Computed values

crystal & space group & case & observed & theory & remark & volume per atom [A^3/atom] \\
\hline
TiNbN2 & P4/mmm & +1.6% uniaxial strain along [001] & - & SCAN & - & 10.2 \\
L12 FeNi3 & Pm-3m & - & volume = 11.14 Å³/atom (diffraction) & EAM (force field) & - & 10.4 \\
Mn$_2$ZrTiO$_6$ & R3 & (0001) biaxial strain, ε = +1.2% & - & DFT-PBEsol & not the ground state & 11.4 \\
NbCo$_2$Pt & P4/mmm & - & - & DFT-r2SCAN & - & 13.2 \\